Within PET-OMat-S (machine-learned potential), Mn₃FeAl₄ in P4/mmm, tetragonal (-3% uniaxial strain along [001]) (remark: doubtful: it relaxed to a cell whose proportions differ from the given one's by over 8%) is found to have a cell volume per atom of 13 A^3/atom.
Within GAM, Sc₃Li₄Si₄ in Immm, orthorhombic (on the lattice of Sc3Cu4Si4) is found to have an electronic density of states near the Fermi level (within about 0.4 eV) of 0.259 states/eV per atom.
Within OFR2, Hf2Ni4ZnGa in P312 is found to have an electronic density of states near the Fermi level (within about 0.4 eV) of 0.583 states/eV per atom.
Within rVV10, TlGaSeTe in R3m, rhombohedral is found to have a cell volume per atom of 32 A^3/atom.
Ta2V2HfCr7Mo4 in I-42m was studied in r2SCAN meta-GGA, where its formation energy per atom equals 0.2 eV/atom.
AgH₂PO₄ in Fdd2, orthorhombic was studied in r2SCAN meta-GGA, where its formation energy per atom equals -1.5 eV/atom.
Ba₂TiMoO₆ in Fm-3m, cubic was studied in r2SCAN meta-GGA, where its electronic density of states near the Fermi level (within about 0.2 eV) equals 0.350 states/eV per atom, its isotropic shear modulus μ (Hill approximation) equals 107.9 GPa, its Hill-averaged Young's modulus equals 270.9 GPa, its C11 equals 325.1 GPa, its C12 equals 114.1 GPa and its C44 equals 109.6 GPa.
ilmenite-type ZnGeO₃ (+2.25% shear strain between [0001] and [1-100]) was studied in rigid-ion Morse (force field), where its strain-induced change in total energy equals 0.864 meV atom⁻¹ and its shearing stress (τ) equals 1.245 GPa.
Within vdW-DF-C09, NbPbAs in P4/nmm is found to have an electronic density of states near the Fermi level (within about 0.2 eV) of 0.528 states/eV per atom.
Within r2SCAN meta-GGA, V₂W₄C₃N₃ in P3m1, trigonal (on the lattice of Nb2W4C3N3) is found to have an average nearest-neighbor distance of 2.186 Å and an average distance from the V site to its 6 nearest neighbors of 2.212 Å.
Within DFT-LDA, ZrTiN2 in C2 (-3% biaxial strain in the (010) plane) is found to have an electronic density of states near the Fermi level (within about 0.4 eV) of 0.377 states/eV per atom.
Within GLLB-SC, ordered Mg₀.₈Zn₀.₂S₀.₂Se₀.₈ in P1, triclinic (-3% uniaxial strain along [001]) is found to have a calculated E_gap of 4.4 eV.
ordered MgSe₀.₅Te₀.₅ in Cm, monoclinic (P3m1 order) was studied in AK13, where its calculated E_gap equals 4.1 eV.
Ag₂Cu₂Zn in R-3m, rhombohedral was studied in PET-OMat-S (machine-learned potential) (remark: without LO-TO splitting), where its ω_max(Γ) equals 219 cm⁻¹.
Mn₂Fe₅Ni in P4mm, tetragonal was studied in DFT (PBEsol), where its theoretical density equals 8.526 g/cm³, its average nearest-neighbor distance equals 2.411 Å, its a equals 2.790 Å, its lattice parameter c equals 11.20 Å and its average distance from the Ni site to its 8 nearest neighbors equals 2.446 Å.
Within HSE06+D3, Al₆Se₅S in P3m1, trigonal (at 2 GPa) is found to have a calculated E_gap of 1.7 eV.
Within r2SCAN+rVV10, BaZrGeO₅ in C2/c, monoclinic is found to have an electron effective mass of 0.56 mₑ.
permingeatite (Cu₃SbSe₄) (-1% uniaxial strain along [001]) was studied in OFR2, where its cell volume per atom equals 22 A^3/atom. Experiment gives unstrained Cu3SbSe4 (I-42m) a volume of 22.59 Å³/atom (diffraction).
Within r2SCAN+SOC, CoPt₃Ni₂Si₃ in Imm2, orthorhombic (+1.5% uniaxial strain along [001]) is found to have an electronic density of states near the Fermi level (within about 0.2 eV) of 0.647 states/eV per atom.
Ta₂Se in P4/nmm, tetragonal (-1% biaxial strain in the (001) plane) was studied in rVV10, where its electronic density of states near the Fermi level (within about 0.2 eV) equals 0.742 states/eV per atom, its strain-induced change in total energy equals 3.726 meV atom⁻¹ and its ⟨σ∥⟩ (tension positive) equals -2.933 GPa.
Within HSE06 hybrid DFT, Co₅SnAs₂ in Immm, orthorhombic (remark: doubtful) is found to have a formation energy per atom of -0.1 eV/atom.
C16H22Br6F2As2Sn in P-1 was studied in rVV10, where its formation energy per atom equals -0.3 eV/atom.
Hg₂Mg₅S₄Se₃ in R3m, rhombohedral was studied in HSE06 hybrid DFT, where its calculated smallest direct gap equals 1.176 eV.
Within r2SCAN+D3(BJ), C₁₈H₁₄N₂S₄ in P2₁/c, monoclinic (-0.5% biaxial strain in the (100) plane) is found to have a maximum distance from S to its first-shell neighbors of 1.742 Å.